| formula | space group | functional | remark | formation energy [eV/atom] | experiment |
|---|---|---|---|---|---|
| Mn2IrIn | F-43m | PET-OMat-S (machine-learned potential) | not the ground state | -0.01 | - |
| Ca<sub>2</sub>SiSe<sub>4</sub> | Ama2, orthorhombic | DFT-r2SCAN | - | -1.52 | - |
| GaPd<sub>2</sub>Sr | R-3m, rhombohedral | DFT-HSE06 | - | -0.83 | - |
| Ga<sub>3</sub>CuSc<sub>2</sub> | P3m1, trigonal | DFT-r2SCAN | - | -0.64 | - |
| PbGe<sub>2</sub>Si<sub>2</sub> | Imm2, orthorhombic | DFT-r2SCAN | - | 0.20 | - |
| ordered RuGe<sub>0.5</sub>Si<sub>0.5</sub> | Fm-3m, cubic | SCAN+rVV10 | - | -0.51 | - |
| GaNi<sub>2</sub>Cu<sub>2</sub>Zr | Imm2, orthorhombic | DFT-HSE06 | - | -0.28 | - |
| AlGa<sub>2</sub>Zr<sub>6</sub> | P-62m, hexagonal | DFT-r2SCAN | - | -0.44 | - |
| LiTlC | F-43m | PET-OMat-S+D3(BJ) (machine-learned potential) | - | 0.72 | - |
| Li<sub>3</sub>NaCl<sub>2</sub>I<sub>2</sub> | C2, monoclinic | SG4 | doubtful: it includes the strain energy of another functional's geometry | -1.48 | - |
| AlCuNi<sub>2</sub> | Pmmm, orthorhombic | DFT-PBEsol | - | -0.37 | AlCuNi2 (alloy, Pm-3m): formation enthalpy -155.6 kJ/mol (high-temperature direct reaction calorimetry) |
| Cd2GeTe4 | I-4 | SCAN | doubtful: it includes the strain energy of another functional's geometry | -0.28 | - |
| Co<sub>3</sub>Sc<sub>2</sub>LuC<sub>6</sub> | C2, monoclinic | DFT-PBEsol | - | -0.41 | - |
| CuCo<sub>2</sub>Ti<sub>3</sub> | P4/mmm, tetragonal | DFT (LDA) | doubtful: it includes the strain energy of another functional's geometry | -0.27 | - |
| Au<sub>8</sub>Sr<sub>2</sub>CaBa | C2/m, monoclinic | DFT-PBEsol | - | -0.66 | - |
| CuPtSr | P-6m2, hexagonal | mBEEF | - | -0.55 | - |